compound & symmetry & case & method & remark & total magnetic moment per atom [μB/atom] & measured \\
\hline
FeCl2 & C2/m & -3% biaxial strain in the (001) plane & rev-vdW-DF2 & not the ground state & 0.00 & unstrained FeCl2 (R-3m): saturation moment per atom = 1.467 μB (single crystal, in a saturating field, 4.2 K, saturation magnetisation above the metamagnetic transition) \\